hcp Ag (space group P6_3/mmc, hexagonal)
functional: DFT-PBEsol
cell parameter a: 2.871 Å
c: 4.679 Å
crystal density: 10.73 g/cm³
mean nearest-neighbour (NN) spacing: 2.867 Å
experiment: a = 2.93, c = 4.79 Å (diffraction); Ag (cubic close-packed, Fm-3m): density 10.5 g/cm³

wurtzite ZnTe, +1.6% uniaxial deformation along [0001]
functional: WC
calculated bandgap: 1.17 eV
experiment: ZnTe (P63mc): band gap 2.3 eV (nanostructure, micro-photoluminescence of single nanowires at room temperature)

tetragonal InBN2 (space group P-4m2, tetragonal)
functional: DFT-PBEsol
C13: 155.2 GPa
C33: 429.6 GPa
C44: 119.3 GPa
Hill-averaged Poisson ratio: 0.278
longitudinal wave velocity of the polycrystalline aggregate: 7.595 km/s
transverse acoustic velocity v_T in polycrystalline form: 4.210 km/s

cubic CdS (space group F-43m, cubic), at 2 GPa
functional: PBE0
calculated bandgap: 2.95 eV
experiment: CdS (sphalerite, F-43m) at ambient pressure: band gap 2.42 eV (298 K)

trigonal Ta2WCN2 (space group P3m1, trigonal)
functional: DFT-PBE
electronic density of states near the Fermi level (within about 0.2 eV): 0.106 states/eV per atom

trigonal HfSiC2 (space group P3m1, trigonal), -1.6% uniaxial deformation along [1-100]
functional: DFT-PBE
volume: 13.3 A^3/atom

zinc blende BeS (space group F-43m, cubic), -1.5% uniaxial deformation along [111]
functional: DFT-PBEsol
minimum optical phonon frequency ω_min at the Γ point (imaginary modes negative): 582.6 cm-1

orthorhombic ZrNb3C4 (space group Pmmm, orthorhombic)
functional: DFT-r2SCAN
formation energy per atom: -0.80 eV/atom

orthorhombic NaLi2F3 (space group Immm, orthorhombic)
functional: PBE+D3(BJ)
calculated bandgap: 7.60 eV

alpha-Ti (space group P63/mmc)
functional: DFT-r2SCAN
volume: 17.3 A^3/atom
experiment: volume 17.66 Å³/atom (diffraction)

B1 SrS, +2.4% uniaxial deformation along [111]
functional: optB88-vdW
volume: 28.0 A^3/atom
experiment: unstrained SrS (Fm-3m): volume 27.14 Å³/atom (diffraction)

tetragonal WTaAl2 (space group P4/mmm, tetragonal)
functional: DFT-PBE
volume: 16.1 A^3/atom

cubic K2SiF6 (space group Fm-3m), at 9 GPa
functional: DFT-PBEsol
volume: 11.7 A^3/atom
experiment: K2SiF6 (Fm-3m) at ambient pressure: volume 14.99 Å³/atom (diffraction)

hcp Re (space group P6_3/mmc, hexagonal), at 8 GPa
functional: DFT-PBE
electronic density of states near the Fermi level (within about 0.2 eV): 0.851 states/eV per atom
mean carrier speed at the Fermi energy: 5.503 10⁵ m/s

HfWMoC2 (space group R3m)
functional: PET-MAD-S 1.6 (machine-learned potential)
bulk modulus K: 245 GPa

Rb (space group Im-3m), -1.6% biaxial strain in the (001) plane
functional: DFT-PBEsol
remark: doubtful: the k-mesh, or the interpolation on it, may be too coarse
energy difference ΔE with respect to the unstrained lattice: -0.893 meV/atom
average in-plane stress (σ_xx + σ_yy)/2 (tensile > 0): 0.042 GPa

2H-SnS2, +0.75% biaxial strain parallel to (0001)
functional: PBE+D3(BJ)
C33: 30.21 GPa
C44: 12.16 GPa
energy difference ΔE with respect to the unstrained lattice: 1.008 meV/atom
average in-plane stress (σ_xx + σ_yy)/2 (tensile > 0): 1.044 GPa
Hill-averaged Poisson ratio: 0.231
experiment: unstrained SnS2 (2H (also labelled 1T), trigonal berndtite, P-3m1): C33 39 GPa (single crystal, 295 K, rho*v_L^2 from time-domain Brillouin scattering velocity)

rhombohedral NaN3 (space group R-3m, rhombohedral), at 10 GPa
functional: DFT (LDA)
volume: 10.8 A^3/atom

Na3As-type Na3Sb, -1% biaxial strain parallel to (0001)
functional: PBE0@PBE
calculated direct band gap: 1.638 eV
experiment: Na3Sb (hexagonal, P63/mmc): band gap 1.1 eV (n-type photocathode)

Ca3Tl2Cd (space group P-3m1)
functional: DFT-r2SCAN
calculated bandgap: 0.00 eV

hexagonal AuAg2In (space group P-6m2, hexagonal)
functional: DFT-r2SCAN
remark: without LO-TO splitting
maximum zone-center phonon frequency (no LO-TO splitting): 159 cm-1

orthorhombic MoAg2 (space group Immm, orthorhombic)
functional: WC
electronic density of states near the Fermi level (within about 0.2 eV): 1.034 states/eV per atom
mean carrier speed at the Fermi energy: 2.934 10⁵ m/s
spin polarization P close to the Fermi level: 30.66 %
maximum local spin moment: 0.524 μ_B

zinc blende BP
functional: DFT-r2SCAN
average electron effective mass: 0.30 m_0
experiment: electron mass 0.67 m_e (zincblende, 300 K)

β-Sn (space group I41/amd), -1.6% biaxial strain in the (001) plane
functional: PET-OMAD-S (machine-learned potential)
remark: without LO-TO splitting
maximum zone-center phonon frequency (no LO-TO splitting): 142 cm-1
experiment: unstrained Sn (beta-Sn, body-centred tetragonal, I41/amd): highest zone-centre phonon 125.1 cm⁻¹ (300 K, Raman scattering)

NiAs-type SnCu, at 4 GPa
functional: DFT-r2SCAN
remark: without LO-TO splitting
maximum zone-center phonon frequency (no LO-TO splitting): 253 cm-1

Ta2MoN3 (space group P-62m)
functional: DFT-PBEsol
minimum optical phonon frequency ω_min at the Γ point (imaginary modes negative): 175.4 cm-1

zinc blende AlP, at 8 GPa
functional: GW (G0W0@LDA)
calculated direct band gap: 4.600 eV
experiment: AlP (zincblende, F-43m) at ambient pressure: smallest direct gap 3.62 eV (300 K, excitonic gap, photoluminescence)

orthorhombic ordered NiGe0.5Si0.5 (space group Pmm2, orthorhombic)
functional: DFT-r2SCAN
formation energy per atom: -0.25 eV/atom

B2 WMo (space group Pm-3m)
functional: DFT (LDA)
C44: 131.1 GPa
Hill-averaged Poisson ratio: 0.298
longitudinal wave velocity of the polycrystalline aggregate: 5.772 km/s
transverse acoustic velocity v_T in polycrystalline form: 3.094 km/s
θ_D^el: 415.6 K

half-Heusler LiZnAs
functional: PBEsol+D3
formation energy per atom: -0.48 eV/atom

cubic Ag2AuGe (space group F-43m, cubic), in the Li2AuGe lattice
functional: DFT-PBEsol
electronic density of states near the Fermi level (within about 0.2 eV): 0.233 states/eV per atom
mean carrier speed at the Fermi energy: 9.036 10⁵ m/s

tetragonal ordered Mg0.5Hg0.5S (space group P-4m2, tetragonal)
functional: PET-OMAD-S (machine-learned potential)
formation energy per atom: -0.80 eV/atom